r²SCAN gives Dy2O3 (space group Ia-3) a cell parameter a of 10.599 angstrom. Experiment gives it a = 10.65 Å (D5_3 (bixbyite type), diffraction).

PET-OMat, harmonic, on a structure that the potential relaxed and DFT didn't gives c-Si (remark: without LO-TO splitting) a highest optical phonon frequency at Γ of 506 1/cm. In experiments on Si (Fd-3m), the highest zone-centre phonon is 520 cm⁻¹ (Raman scattering).

AM05 gives rock-salt RbI a cell parameter a of 7.452 angstrom. Measurements on it find a = 7.34 Å.

MACE-MPA-0 (a learned potential that was trained on PBE), at its own relaxed structure and not DFT's gives fluorite-type CoSi2 (space group Fm-3m) a mean atomic volume of 13 Å³ per atom. Measurements on it find a volume of 12.87 Å³/atom (diffraction).

HLE17 gives CdSb-type ZnSb (structure relaxed at the r²SCAN level) a calculated E_g of 0.3 eV. In experiments on ZnSb (Pbca), the band gap is 0.56 eV.

G₀W₀@HSE06 with spin-orbit coupling gives chalcopyrite FeCuS2 (structure relaxed at the r²SCAN level) a calculated E_g of 1.2 eV. When it is measured, the band gap is 0.53 eV (chalcopyrite).

revPBE+D3 predicts that V4O7 (space group P-1) has a magnetic moment of 0.5 Bohr magnetons per atom.

r²SCAN gives Cu3Ba2O4Cl2 (space group I4/mmm) a cell parameter a of 5.495 angstrom and a c-axis lattice parameter of 14.151 angstrom. When it is measured, a = 5.517, c = 13.808 Å (diffraction).

MS2 gives wurtzite CdS (space group P63mc) a mean atomic volume of 25 Å³ per atom. Experiment gives it a volume of 25.12 Å³/atom (diffraction).

HSE06 gives RhSb3 (space group Im-3) a calculated minimum direct band gap of 0.19 eV.

LDA gives argyrodite Ag8GeS6 (remark: it relaxed far from the starting structure) a cell parameter a of 14.713 angstrom, a b of 7.243 angstrom and a c-axis lattice parameter of 10.357 angstrom. Experimentally, it has a = 15.147, b = 7.469, c = 10.584 Å (powder X-ray diffraction, on the paper's own axes).

r2SCANh predicts that GaY (space group Cmcm) has a cell parameter a of 4.327 angstrom, a b of 10.845 angstrom and a c-axis lattice parameter of 4.078 angstrom. In experiments on GaY (Cmcm), a = 4.302, b = 10.86, c = 4.073 Å (on the paper's own axes).

LDA predicts that β-GaNi has a cell parameter a of 2.841 angstrom. Experiment gives GaNi (Pm-3m) a = 2.887 Å.

r2SCANh gives SrNa2GeS4 (space group R3c) a cell parameter a of 23.652 angstrom and a c-axis lattice parameter of 6.938 angstrom. In experiments on SrNa2GeS4 (R3c), a = 23.543, c = 6.946 Å (296 K, diffraction).

revTPSS gives spinel Cr2ZnO4 a bulk modulus B of 191 GPa. When Cr2ZnO4 (Fd-3m) is measured, the bulk modulus is 183.1 GPa (spinel).

revTPSS predicts that V5Si3 (space group I4/mcm) has a cell parameter a of 9.329 angstrom and a c-axis lattice parameter of 4.679 angstrom. In the lab, it shows a = 9.431, c = 4.756 Å (tetragonal).

TASK gives beta-GaLiO2 (structure relaxed at the r²SCAN level) a calculated minimum direct band gap of 5.14 eV. Experimentally, GaLiO2 (Pna21) has a band gap of 5.2 eV.

AM05 gives cotunnite-type SnCl2 (remark: it relaxed far from the starting structure) a cell parameter a of 7.981 angstrom, a b of 4.175 angstrom and a c-axis lattice parameter of 16.208 angstrom. As measured, it has a = 7.793, b = 4.43, c = 9.207 Å (diffraction, on the paper's own axes).

r²SCAN gives ZrSeS (space group P3m1) a cell parameter a of 3.748 angstrom and a c-axis lattice parameter of 6.266 angstrom.

PBE+D3 gives antifluorite Mg2Si a compressional wave velocity v_p of 7.78 km s⁻¹, a shear-wave speed of 4.90 km s⁻¹ and a T_D of 586 K. When it is measured, the Debye temperature is 578 K (from elastic constants, from measured elastic constants).

r2SCAN0 predicts that Ruddlesden-Popper TiSr2O4 (space group I4/mmm) has a highest Γ phonon frequency (with NAC) of 751 1/cm.

HSE06 gives rock-salt BaS a G (polycrystalline average) of 26.0 GPa, an orientation-averaged Young's modulus of 65.3 GPa, an isotropic Poisson's ratio of 0.256, a C11 of 96.5 GPa, a C12 of 18.5 GPa and a C13 of 18.5 GPa.

vdW-DF2 gives Ti2SnC MAX phase (space group P63/mmc) a G (polycrystalline average) of 74.1 GPa, an orientation-averaged Young's modulus of 182 GPa, an isotropic Poisson's ratio of 0.229, a C11 of 217 GPa, a C12 of 72.1 GPa and a C13 of 53.3 GPa. Measurements on it find a shear modulus of 83.9 GPa, a Young's modulus of 207.4 GPa and a Poisson's ratio of 0.24.

PBEsol gives W2YbLiO8 (space group P2/c) a local spin moment on Yb of 0.82 Bohr magnetons.

r2SCAN+rVV10 gives SrB6 (space group Pm-3m) a cell parameter a of 4.183 angstrom. In the lab, SrB6 (Pm-3m) shows a = 4.193 Å.

BEEF-vdW gives EuKSiS4 (space group P21) a cell parameter a of 6.689 angstrom, a b of 6.757 angstrom, a c-axis lattice parameter of 8.740 angstrom and an angle between the a and c axes of 107.39 deg.

HSE06 predicts that ilmenite-type TiMnO3 (remark: the highest polar mode's) has a transverse optical phonon frequency at the Γ point of 699 1/cm.

PBE0 gives In2BaO4 (space group P21/c) a calculated E_g of 3.5 eV. Measurements on In2BaO4 (P21/c) find a band gap of 2.8 eV (monoclinic, powder, diffuse reflectance).

r²SCAN predicts that InKSe2 (space group C2/c) has a formation enthalpy of -1.1 eV/atom.

PBE0 predicts that SnGa4Ba4Se12 (space group P-421c) has a mean atomic volume of 30 Å³ per atom. Experiment gives SnGa4Ba4Se12 (P-421c) a volume of 28.69 Å³/atom (153 K, diffraction).

RPBE predicts that skutterudite Ru4CeSb12 has a formation enthalpy of -0.3 eV/atom.

RPBE predicts that natalyite (VNaSi2O6) has a formation enthalpy of -2.4 eV/atom.